Compound & Symmetry & Case & Method & Remark & Result & experiment \\
\hline
sodium gold oxide (Na₃AuO₂) & P4₂/mnm & - & hybrid DFT (HSE06) & - & lattice parameter along the a axis 9.708 angstrom; c-axis lattice parameter 4.574 angstrom; volumetric mass density 4.591 g/cm³; mean NN distance 2.146 angstrom; minimum atomic pair distance r_min 1.997 angstrom & a = 9.705, c = 4.578 Å (diffraction) \\
SrCaNF & R3m & Br substituting for F, 1 in 13 & DFT (r2SCAN) & - & lattice parameter along the a axis 3.662 angstrom; c-axis lattice parameter 18.16 angstrom; average bond length at the dopant site (6 nearest neighbors) 2.893 angstrom; volumetric strain based on volume per atom 3.075 % & - \\
WMoS2Se2 & P-6m2 & - & r²SCAN+rVV10 & - & lattice parameter along the a axis 3.235 angstrom; c-axis lattice parameter 25.60 angstrom & - \\
rhombohedral Al₈Mn₅ & - & Li on the Al site (next to 7 Al and 5 Mn), site fraction 1/16 & DFT (r2SCAN) & - & lattice parameter along the a axis 12.89 angstrom; c-axis lattice parameter 7.843 angstrom; average bond length at the dopant site (12 nearest neighbors) 2.826 angstrom; volumetric strain based on volume per atom 1.024 % & - \\
tantalum niobium molybdenum sulfide (TaNb₂MoS₈) & P1 & Sb on the Nb site (site 2 of 2), site fraction 1/4 & rVV10 & - & lattice parameter along the a axis 3.377 angstrom; unit cell dimension b 5.897 angstrom; c-axis lattice parameter 12.72 angstrom; average bond length at the dopant site (6 nearest neighbors) 2.635 angstrom; volumetric strain based on volume per atom 2.923 % & - \\
scandium aluminum nitride (ScAl₂N₃) & P6̄m2 & Hg on the Al site (site 1 of 3), site fraction 1/12 & hybrid DFT (HSE06) & - & lattice parameter along the a axis 3.497 angstrom; c-axis lattice parameter 12.81 angstrom; average bond length at the dopant site (5 nearest neighbors) 2.215 angstrom; volumetric strain based on volume per atom 2.887 % & - \\
Sr5Ca3Si4 & Pm & - & hybrid DFT (HSE06) & - & lattice parameter along the a axis 8.118 angstrom; unit cell dimension b 4.981 angstrom; c-axis lattice parameter 9.241 angstrom & - \\
MgAg2SnS4 & P-42m & - & hybrid DFT (HSE06) & - & lattice parameter along the a axis 5.662 angstrom; c-axis lattice parameter 6.006 angstrom & - \\
In4Al2N5P & P3m1 & C substituting for N (site 5 of 5), 1 in 15 & DFT (r2SCAN) & - & lattice parameter along the a axis 3.505 angstrom; c-axis lattice parameter 17.36 angstrom; mean nearest-neighbor distance dNN of the dopant site 1.899 angstrom; volumetric strain based on volume per atom 0.199 % & - \\
L12 InMg₃ & - & - & DFT (r2SCAN) & - & lattice parameter along the a axis 4.455 angstrom; volumetric mass density 3.525 g/cm³; mean NN distance 3.150 angstrom; average distance from Mg to its 12 nearest neighbors 3.150 angstrom & - \\
Al₂BaO₇Sb₂ & R32 & - & hybrid DFT (HSE06) & - & lattice parameter along the a axis 5.459 angstrom; c-axis lattice parameter 24.17 angstrom; volumetric mass density 4.366 g/cm³; mean NN distance 1.872 angstrom; average distance from Al to its 4 nearest neighbors 1.755 angstrom & - \\
Cu3Au-type Pd₃Sn & - & Hf on the Pd site, site fraction 1/24 & DFT (r2SCAN) & - & lattice parameter along the a axis 4.026 angstrom; average bond length at the dopant site (12 nearest neighbors) 2.859 angstrom; volumetric strain based on volume per atom 1.306 % & - \\
Pt₂Al₃ intermetallic & P3̄m1 & Zr on the Pt site, site fraction 1/18 & DFT (r2SCAN) & - & lattice parameter along the a axis 4.244 angstrom; c-axis lattice parameter 5.219 angstrom; average bond length at the dopant site (11 nearest neighbors) 2.833 angstrom; volumetric strain based on volume per atom 2.171 % & - \\
cadmium zinc telluride (Cd₂Zn₅Te₇) & P1 & Al on the Zn site (site 2 of 5), site fraction 1/10 & DFT (r2SCAN) & - & lattice parameter along the a axis 4.445 angstrom; unit cell dimension b 7.666 angstrom; c-axis lattice parameter 13.27 angstrom; average bond length at the dopant site (4 nearest neighbors) 2.689 angstrom; volumetric strain based on volume per atom 1.369 % & - \\
vanadium nitride (V₄N₃) & I4/mmm & Fe on the vanadium site (5-fold site), site fraction 1/20 & DFT (r2SCAN) & doubtful & lattice parameter along the a axis 4.075 angstrom; c-axis lattice parameter 7.982 angstrom; average bond length at the dopant site (5 nearest neighbors) 2.134 angstrom; volumetric strain based on volume per atom 0.951 % & - \\
TaMoFe₄ intermetallic & F4̄3m & W on the Mo site, site fraction 1/4 & DFT (r2SCAN) & - & lattice parameter along the a axis 6.818 angstrom; average bond length at the dopant site (16 nearest neighbors) 2.856 angstrom; volumetric strain based on volume per atom -0.158 % & - \\